Compound, Space group, Case, Method, Remark, Result, lab value
copper ditelluride, "P-3m1, no. 164", -, r²SCAN+rVV10, -, layer thickness between outermost atomic planes 3.31 Å; layer strain upon isolation from the bulk -10 %; stacking period per layer in the parent crystal 5.09 Å; shortest interatomic distance between layers 3.26 Å, -
RhSbS3, "Pnma, no. 62", Rh-on-Sb antisite, r²SCAN with HSE06 band edges, -, unpaired-spin count for q = 0 0.00; unpaired-spin count for q = -1 1; unpaired-spin count for q = -2 0.00, -
Cd5TeS4, I-4m2, F on Te's site, r²SCAN+rVV10 with HSE06 band edges, further charges may be stable, ε(+/-) − Ev 1.00 eV; Ec − ε(+/-) 0.38 eV, -
glaserite-type Cs3NaMo2O8(11-20) slab, -, "top layer 2 O, then Cs3NaMo2O4", r²SCAN, -, displacement of surface oxygen atoms away from the middle of the slab -0.03 Å, -
cubic PbZrO3, Pm-3m, -, r²SCAN, -, E_above_hull 92 meV atom⁻¹; E_coh per atom 6.06 eV atom⁻¹; D_calc 7.99 g/cm^3; formation energy per atom including spin-orbit coupling -2.584 eV atom⁻¹, "density = 7.9826 g/cm³ (cubic perovskite, 520 K, X-ray density from lattice constant)"
BaSrMgSi2O7, P21, "interstitial H, in the growth that favours it most", r²SCAN with HSE06 band edges, -, E_form at the VBM (q = +1) -1.94 eV; E_form at the VBM (q = 0) 3.21 eV; E_form at the VBM (q = -1) 6.46 eV, -
tungstenite (tungsten disulfide), "P63/mmc, no. 194", N dopant on a S site, HSE, -, net spin magnetic moment ms at defect charge 0 1 Bohr magnetons; net spin magnetic moment ms at defect charge -1 0 Bohr magnetons, -
FeAl2F9(01-11) slab, "P-3m1, no. 164", "top layer half a layer of F, then FeAl2F6, from the bulk band edges", HSE, -, IP 12.4 eV, -
magnesium orthotitanate, "P4122, no. 91", "Li dopant on a Mg site, site 4c at 0.25 0.25 0.38", r²SCAN with HSE06 band edges, -, ε(0/-) − Ev 1.07 eV; Ec − ε(0/-) 4.16 eV, -
Se0.75Fe0.25O2, "P42/mbc, no. 135", chemically disordered alloy, r²SCAN+rVV10, "The cell didn't keep the structure that is given, since its atoms moved up to 1.6 Å from their sites, the atoms of one kind of site moved 0.96 Å together and it was strained by 8%, so its values are those of a distorted form", ⟨Se–O⟩ bond length 1.84 Å; ⟨Fe–O⟩ bond length 1.85 Å, -
bixbyite indium oxide, "Ia-3, no. 206", "Ce dopant on an In site, site 24d at 0.28 0 0.25", r²SCAN with HSE06 band edges, further charges may be stable, luminescence band width at 300 K for capture of a hole by the defect with charge 0 0.52 eV, -
zircon-type hafnium silicate, -, Si-on-Hf antisite complexed with a Hf vacancy, PBE0, the host may rearrange around Si_Hf–v_Hf(+1); the host may rearrange around v_Hf(+1), pairing energy for (Si_{Hf}–V_{Hf}) (q = +1) from Si_{Hf} (q = 0) + V_{Hf} (q = +1) (positive if bound) 1.94 eV, -
Pb(OH)Cl, Pnma, "(101) surface, ending in Cl over H, from the bulk band edges", HSE, -, IP 6.7 eV, -
In2GeSe(101) slab, "I-42d, no. 122", "top layer half a layer of In, then Se, from the bulk band edges", r²SCAN+rVV10, -, electron affinity (EA) 4.9 eV, -
Eu2PI, "R-3m, no. 166", -, r²SCAN+rVV10, -, V/N 31 A^3/atom, volume = 32.98 Å³/atom (diffraction)
LaIrGe3, "I4mm, no. 107", "neutral Ge vacancy, site 2a at 0 0 0.58, Ge-rich", r²SCAN, -, energy of formation with atoms fixed at their unrelaxed positions 1.98 eV; net magnetic moment change Δμ 0.0 Bohr magnetons, -
β-Ga2O3, C2/m, Sn on Ga's site next to interstitial H, PBE0, -, pairing energy for (Sn_{Ga}–H_{i}) (q = +2) from Sn_{Ga} (q = +1) + H_{i} (q = +1) (positive if bound) -0.40 eV, -
KCuZrSe3, "Cmcm, no. 63", "Se interstitial, in the growth that favours it most", r²SCAN with HSE06 band edges, further charges may be stable, midgap formation energy 1.54 eV, -
K3LiSi4(001) slab, "Pnma, no. 62", "top layer 2 K, then KSi", r²SCAN, -, E_surf 0.3 J m-2, -
In2Ta3Cl9, "C2/m, no. 12", "O dopant on a Cl site, site 4g at 0 0.27 0, in the growth that favours it most", r²SCAN+rVV10 with HSE06 band edges, -, E_form at the VBM (q = -1) 1.14 eV, -
orthorhombic dicalcium germanide, -, Ga dopant on a Ge site, r²SCAN with HSE06 band edges, -, ε(0/-) − Ev 0.24 eV; Ec − ε(0/-) 0.50 eV, -
LaPd, "Cmcm, no. 63", -, r²SCAN, -, V/N 26 A^3/atom, -
BaAgScSe2S(130) slab, "Cmcm, no. 63", "top layer Ag, then BaS, from the bulk band edges", HSE, -, IP 4.6 eV, -
Li4Nd3Ge4(011) slab, "Immm, no. 71", "top layer LiNd, then Ge", r²SCAN, -, displacement of surface lithium atoms away from the middle of the slab 0.11 Å; displacement of surface neodymium atoms away from the middle of the slab -0.14 Å, -